First-principles data

[HSE06] wurtz-stannite Cu2S4SiZn: mean atomic volume = 18 A^3/atom; vs experiment: volume 18.26 Å³/atom (296 K, diffraction)
[r2SCAN] AlCLi (R-3m, no. 166): enthalpy of formation = -0.2 eV per atom
[r2SCAN] B2C33OSi36 (P31m, no. 157): enthalpy of formation = -0.3 eV per atom
[HSE06] B3CN2Na (Cmcm, no. 63): mean atomic volume = 11 A^3/atom
[r2SCAN] GaInN2 (P-4m2, no. 115), (201) surface (remark: may be polar): surface formation energy = 1.8 J/m²
[BEEF-vdW, on RPBE's structures] Pd7Te3 (C2/m, no. 12), (11-2) surface: E_ads(H) from BEEF-vdW = -0.04 eV, E_ads(O) from BEEF-vdW = 1.76 eV, BEEF-vdW adsorption energy difference (H minus O) = -1.79 eV
[r2SCAN, against HSE06's band edges] La2O4Sr (Fd-3m, no. 227), substitutional Ca impurity at the La site (Ca(La)): acceptor charge transition level referenced to the VBM = 0.99 eV, deepest defect energy level (above the VBM or below the CBM, whichever is closer) = 0.99 eV
[r2SCAN] Br3Cd2Li3MgTe3 (Pmn21, no. 31), (162) surface: surface formation energy = 0.2 J/m²
[HSE06] CaNa12O7 (R-3, no. 148): calculated direct gap E_g^dir = 3.06 eV
[HSEsol] CuNaS4Ta2 (R3m, no. 160): calculated E_g = 0.5 eV
[r2SCAN] Ni7O12Y (Im-3, no. 204), (110) surface: r2SCAN-calculated hydrogen adsorption energy ΔE_H = -1.88 eV, r2SCAN-calculated sulfur adsorption energy ΔE_S = -0.42 eV, E_ads(H) − E_ads(S) (r2SCAN) = -1.46 eV
[HSE06, as a correction to r2SCAN+rVV10] K7AsS2 (Pnma), (001) surface (remark: from the mean of two faces 0.4 eV apart; about 0.5 eV less on a face of like energy): ionization potential from the HSE06 hybrid functional = 2.60 eV, E_vac − E_CBM (HSE06, most stable face) = 1.09 eV
[HSE06] S7Sr4W3 (Fm-3m, no. 225): calculated direct gap E_g^dir = 1.86 eV, calculated band gap in the presence of spin-orbit coupling = 1.66 eV
[r2SCAN+rVV10] W3MoS8 (P-6m2): magnetization M = 0.0 Bohr magnetons per atom
[the study of a defect (r2SCAN, along one configuration coordinate)] AgMg2AlS4 (I-4), P on S's site: room-temperature linewidth of the acceptor emission band = 0.36 eV, Huang-Rhys factor of the defect = 9.3
[r2SCAN+U] Zn7Ni11AlCmO32 (Cm, no. 8): calculated E_g = 0.9 eV
[r2SCAN] CuTe (C2/m), no spin: mass per unit volume = 6.52 g/cm³, E_coh per atom = 3.16 eV per atom, Fermi-level density of states = 0.409 per eV per atom; vs experiment: CuTe (Pmmn): cohesive energy 578 kJ/mol (heats of formation); CuTe (orthorhombic, Pmmn): density 7.09 g/cm³ (298 K)
[r2SCAN] Pd2SiY (Pnma, no. 62): magnetization M = 0.0 Bohr magnetons per atom
[r2SCAN+rVV10] wurtzite BeS: magnetization M = 0.0 Bohr magnetons per atom
[r2SCAN+rVV10] BiIrSe (Pbca, no. 61): shear modulus = 72 GPa, elastic modulus = 183 GPa
[HSE06] double perovskite CoMnO6Y2: largest local moment = 2.68 μ_B, net magnetization = 0.64 T
[r2SCAN] Ti4NbN5 (R-3m): mass per unit volume = 6.06 g/cm³, energy relative to competing phases = 3 meV per atom, E_coh per atom = 6.72 eV per atom, Fermi-level density of states = 0.33 per eV per atom
[r2SCAN] Ti3BN (C2/m), (60-1) surface: surface formation energy = 2.5 J/m²
[r2SCAN+rVV10] Ba2SiTe4 (P21/m): bulk modulus K = 26 GPa